First-principles data

Boltzmann equation in r2SCAN gives ZnGa4ON4 (P3m1) a share of the lattice thermal conductivity that is tunnelling between modes at 300 K by the Boltzmann equation in r2SCAN of 0.39 %, a ratio of the best direction's lattice thermal conductivity to the worst's at 300 K by the Boltzmann equation in r2SCAN of 1.78, a lattice thermal conductivity in its worst direction at 300 K by the Boltzmann equation in r2SCAN of 47.01 W/(m K), a mean width of the phonons, as a share of their frequency, at 300 K by the Boltzmann equation in r2SCAN of 0.48 %, a mean lattice thermal conductivity at 300 K by the Boltzmann equation in r2SCAN of 71.49 W/(m K) and a mean lattice thermal conductivity in r2SCAN at 300 K in grains of 20 nm of 11.7 W/(m K).
Boltzmann equation in r2SCAN+rVV10 gives BiTeBr (P3m1) a share of the lattice thermal conductivity that is tunnelling between modes at 300 K by the Boltzmann equation in r2SCAN of 1.00 %, a ratio of the best direction's lattice thermal conductivity to the worst's at 300 K by the Boltzmann equation in r2SCAN of 3.79, a lattice thermal conductivity in its worst direction at 300 K by the Boltzmann equation in r2SCAN of 0.80 W/(m K), a mean width of the phonons, as a share of their frequency, at 300 K by the Boltzmann equation in r2SCAN of 2.40 % and a mean lattice thermal conductivity in r2SCAN with dispersion forces at 300 K of 2.28 W/(m K). As measured, it has a thermal conductivity of 1.3 W/(m K) (295 K, less the electrons' part, experimental lattice part).
Boltzmann equation in r2SCAN predicts that Tm2O3 (C2/m) has a share of the lattice thermal conductivity that is tunnelling between modes at 300 K by the Boltzmann equation in r2SCAN of 9.41 %, a ratio of the best direction's lattice thermal conductivity to the worst's at 300 K by the Boltzmann equation in r2SCAN of 1.38, a lattice thermal conductivity in r2SCAN at 300 K in the worst direction of 4.30 W/(m K), a mean width of the phonons, as a share of their frequency, at 300 K by the Boltzmann equation in r2SCAN of 3.10 % and a mean lattice thermal conductivity at 300 K by the Boltzmann equation in r2SCAN of 4.91 W/(m K). When Tm2O3 (Ia-3) is measured, the thermal conductivity is 9.64 W/(m K) (300 K).
Boltzmann equation in r2SCAN+rVV10 predicts that ordered Mg0.5Hg0.25Zn0.25Se (I-42m) has a share of the lattice thermal conductivity that is tunnelling between modes at 300 K by the Boltzmann equation in r2SCAN of 4.13 %, a ratio of the best direction's lattice thermal conductivity to the worst's at 300 K by the Boltzmann equation in r2SCAN of 1.20, a lattice thermal conductivity in its worst direction at 300 K by the Boltzmann equation in r2SCAN of 2.08 W/(m K), a mean width of the phonons, as a share of their frequency, at 300 K by the Boltzmann equation in r2SCAN of 2.07 % and a mean lattice thermal conductivity in r2SCAN with dispersion forces at 300 K of 2.4 W/(m K).
Boltzmann equation in r2SCAN+rVV10 predicts that HgGaAlSiAs4 (P-42_1m) has a share of the lattice thermal conductivity that is tunnelling between modes at 300 K by the Boltzmann equation in r2SCAN of 1.96 %, a ratio of the best direction's lattice thermal conductivity to the worst's at 300 K by the Boltzmann equation in r2SCAN of 1.30, a lattice thermal conductivity in its worst direction at 300 K by the Boltzmann equation in r2SCAN of 5.26 W/(m K), a mean width of the phonons, as a share of their frequency, at 300 K by the Boltzmann equation in r2SCAN of 0.91 %, a mean lattice thermal conductivity at 300 K by the Boltzmann equation in r2SCAN of 6.31 W/(m K) and a mean lattice thermal conductivity in r2SCAN with dispersion forces at 300 K in grains of 50 nm of 2.6 W/(m K).
Boltzmann equation in r2SCAN predicts that CeCmO4 (P4/nmm) has a share of the lattice thermal conductivity that is tunnelling between modes at 300 K by the Boltzmann equation in r2SCAN of 8.46 % and a mean width of the phonons, as a share of their frequency, at 300 K by the Boltzmann equation in r2SCAN of 2.36 %.
Boltzmann equation in r2SCAN gives ZrSnO4 (P2/c) a share of the lattice thermal conductivity that is tunnelling between modes at 300 K by the Boltzmann equation in r2SCAN of 3.08 %, a ratio of the best direction's lattice thermal conductivity to the worst's at 300 K by the Boltzmann equation in r2SCAN of 1.41, a lattice thermal conductivity in its worst direction at 300 K by the Boltzmann equation in r2SCAN of 10.04 W/(m K), a mean width of the phonons, as a share of their frequency, at 300 K by the Boltzmann equation in r2SCAN of 1.35 % and a mean lattice thermal conductivity in r2SCAN at 300 K of 12.4 W/(m K).
Boltzmann equation in r2SCAN gives K2Zn3Sn2Sb6 (I-4) a share of the lattice thermal conductivity that is tunnelling between modes at 300 K by the Boltzmann equation in r2SCAN of 18.50 %, a ratio of the best direction's lattice thermal conductivity to the worst's at 300 K by the Boltzmann equation in r2SCAN of 1.22, a lattice thermal conductivity in its worst direction at 300 K by the Boltzmann equation in r2SCAN of 0.65 W/(m K), a mean width of the phonons, as a share of their frequency, at 300 K by the Boltzmann equation in r2SCAN of 3.14 % and a mean lattice thermal conductivity at 300 K by the Boltzmann equation in r2SCAN of 0.74 W/(m K).
Boltzmann equation in r2SCAN+rVV10 gives 2H-WSe2 (P6_3/mmc) a share of the lattice thermal conductivity that is tunnelling between modes at 300 K by the Boltzmann equation in r2SCAN of 0.08 %, a ratio of the best direction's lattice thermal conductivity to the worst's at 300 K by the Boltzmann equation in r2SCAN of 21.11, a lattice thermal conductivity in its worst direction at 300 K by the Boltzmann equation in r2SCAN of 2.72 W/(m K), a mean width of the phonons, as a share of their frequency, at 300 K by the Boltzmann equation in r2SCAN of 0.21 % and a mean lattice thermal conductivity in r2SCAN with dispersion forces at 300 K of 39.24 W/(m K). When it is measured, the thermal conductivity is 40 W/(m K) (in the basal plane, 295 K, time-domain thermoreflectance).
Boltzmann equation in r2SCAN gives Cu2B2Se3S (C2) a share of the lattice thermal conductivity that is tunnelling between modes at 300 K by the Boltzmann equation in r2SCAN of 2.00 %, a ratio of the lattice thermal conductivity in r2SCAN at 300 K in the best direction to that in the worst of 1.1, a lattice thermal conductivity in r2SCAN at 300 K in the worst direction of 6.75 W/(m K), a mean width of the phonons, as a share of their frequency, in r2SCAN at 300 K of 1.7 % and a mean lattice thermal conductivity at 300 K by the Boltzmann equation in r2SCAN of 7.03 W/(m K).
Boltzmann equation in r2SCAN gives antifluorite Mg2Ge a share of the lattice thermal conductivity that is tunnelling between modes at 300 K by the Boltzmann equation in r2SCAN of 2.10 %, a ratio of the best direction's lattice thermal conductivity to the worst's at 300 K by the Boltzmann equation in r2SCAN of 1.00, a lattice thermal conductivity in its worst direction at 300 K by the Boltzmann equation in r2SCAN of 10.12 W/(m K), a mean width of the phonons, as a share of their frequency, at 300 K by the Boltzmann equation in r2SCAN of 1.14 % and a mean lattice thermal conductivity in r2SCAN at 300 K of 10.12 W/(m K). Measurements on Mg2Ge (Fm-3m) find a thermal conductivity of 6.6 W/(m K) (300 K).
Boltzmann equation in r2SCAN gives CdIn2GeN4 (Pc) a share of the lattice thermal conductivity that is tunnelling between modes at 300 K by the Boltzmann equation in r2SCAN of 0.37 %, a ratio of the best direction's lattice thermal conductivity to the worst's at 300 K by the Boltzmann equation in r2SCAN of 1.23, a lattice thermal conductivity in its worst direction at 300 K by the Boltzmann equation in r2SCAN of 26.57 W/(m K), a mean width of the phonons, as a share of their frequency, at 300 K by the Boltzmann equation in r2SCAN of 0.45 % and a mean lattice thermal conductivity in r2SCAN at 300 K of 29.1 W/(m K).